Calculations on a nanosheet of Janus PtSSe (No. 156) (2 layers thick) with r2SCAN meta-GGA (remark: doubtful) yield an ionization energy of 5.96 eV.
Calculations on a nanosheet of GeBi₂Te₄ (+1% in-plane biaxial strain) with RPBE yield an ionization energy of 5.09 eV.
Measurements on GaTe (C2/m) find an ionisation energy of 4.95 eV. Calculations on a nanosheet of gallium telluride (GaTe) (No. 160) (2 layers thick) with DFT-LDA (remark: doubtful) yield an ionization energy of 5.03 eV.
With DFT-LDA, we obtain for the (112̄0) face of IGZO (InGaZnO₄) (No. 160) (slab thickness = 6.6 Å) an ionization energy of 6.60 eV.
Calculations on a nanosheet of platinum disulfide (PtS₂) (No. 164) (2 layers thick) with DFT (PBEsol) yield an ionization energy of 5.35 eV.
When TiO2 (anatase, I41/amd) is measured, the ionisation energy is 7.3 eV (valence band maximum relative to vacuum). With LAK, we obtain for the (010) surface of TiO2 (Pnma) (9.4 Å film) an ionization energy of 7.73 eV.
Calculations on the (0 1 0) face of scandium tantalate (ScTaO₄) (No. 15) (slab thickness = 16.2 Å) with HSE03 yield an ionization energy of 7.51 eV.
With DFT (PBE), we obtain for the (11-20) surface of alpha-GeTe (R3m) (16.9 Å film) an ionization energy of 4.76 eV.
With vdW-DF, we obtain for a sheet of MoSSe (Cm) (3 layers) (remark: doubtful) an ionization energy of 5.34 eV.
Calculations on the (0 0 1) rutile germania surface (No. 136) (slab thickness = 4.4 Å) with DFT (PBE) yield an ionization energy of 6.94 eV.
With WC, we obtain for the (112̄0) face of MgCdSe₂ (magnesium cadmium selenide) (No. 160) (slab thickness = 4.3 Å) an ionization energy of 6.09 eV.
With r2SCAN meta-GGA, we obtain for a sheet of Bi5SbTe9 an ionization energy of 5.46 eV.
With DFT (PBE), we obtain for the (112̄0) face of Cs₂PtC₂ (cesium platinum carbide) (No. 164) (slab thickness = 5.8 Å) an ionization energy of 1.19 eV.
With DFT (PBE), we obtain for the (11-20) surface of ScGaN2 (P3m1) (10.2 Å film) an ionization energy of 4.34 eV.
Calculations on a nanosheet of In₂SbCl (No. 187) (number of layers: 1) with rev-vdW-DF2 yield an ionization energy of 4.80 eV.
Calculations on the (0 1 0) face of In₂GaAlP₄ (indium gallium aluminum phosphide) (No. 8) (slab thickness = 4.0 Å) with DFT (PBE) yield an ionization energy of 5.59 eV.
As measured, SiO2 (amorphous) has an ionisation energy of 9.4 eV. Calculations on the (100) surface of alpha-cristobalite SiO2 (P41212) (7.6 Å film) with HSE06 hybrid DFT yield an ionization energy of 9.40 eV.
With r2SCAN meta-GGA, we obtain for the (1 0 0) GaB₂N₃ surface (No. 44) (slab thickness = 4.1 Å) an ionization energy of 5.83 eV.
Calculations on the (0001) face of SrCd₂As₂ (strontium cadmium arsenide) (No. 164) (slab thickness = 14.7 Å) with HSEsol yield an ionization energy of 4.57 eV.
Calculations on a (111)-oriented film of sodium sulphide (Na₂S) (around 11 Å in thickness) with DFT (PBEsol) yield an ionization energy of 4.06 eV.
With PBE+D3(BJ), we obtain for a sheet of CdInAlS4 (R3m) (2 layers) (remark: doubtful) an ionization energy of 4.98 eV.
Calculations on the (1 1 1) face of carbon (C) (No. 227) (hydrogen-terminated film, 8.2 Å thick) with r2SCAN+D4 yield an ionization energy of 3.73 eV.
With DFT (PBEsol), we obtain for a (11-20) film of InN (about 7 Å thick, with Sc for the outermost In) an ionization energy of 3.81 eV.
With rSCAN, we obtain for the (0 0 1) rock-salt tin(II) telluride surface (No. 225) (slab thickness = 15.7 Å) an ionization energy of 4.09 eV.
With DFT-LDA, we obtain for a sheet of Sb2SSeTe (R3m) (3 layers) (remark: doubtful) an ionization energy of 4.89 eV.
Calculations on a nanosheet of InGaSeTe (No. 8) (number of layers: 1) with PBE+D3(BJ) yield an ionization energy of 5.45 eV.
Calculations on the (112̄0) face of MgCdS₂ (magnesium cadmium sulfide) (No. 156) (slab thickness = 8.2 Å) with DFT (PBEsol) yield an ionization energy of 6.37 eV.
In the lab, Sb2Se3 (orthorhombic, Pbnm setting, Pnma) shows an ionisation energy of 5.13 eV ((100) face, XPS valence band edge and secondary electron cut-off). With DFT-LDA, we obtain for a nanosheet of antimony triselenide (Sb₂Se₃) (No. 62) (2 layers thick) an ionization energy of 5.04 eV.
Calculations on the (0 1 0) face of diaspore (HAlO₂) (slab thickness = 7.1 Å) with DFT (PBE) yield an ionization energy of 6.58 eV.
Calculations on the (1 0 0) polar orthorhombic zirconium dioxide surface (slab thickness = 10.5 Å) with DFT-LDA yield an ionization energy of 7.61 eV.
Calculations on the (100) surface of orthorhombic MgSiN2 (Pna21) (5.3 Å film) with DFT (PBE) yield an ionization energy of 4.83 eV.
With HSE06@PBE, we obtain for the (0 1 0) face of cesium peroxide (CsO) (No. 71) (slab thickness = 6.4 Å) an ionization energy of 3.57 eV.